CsCl-type RuSi [Pm-3m]; GW (G0W0 from PBE); calculated energy gap 0.00 eV [measured: RuSi (P213): band gap 0.31 eV (activated resistivity)]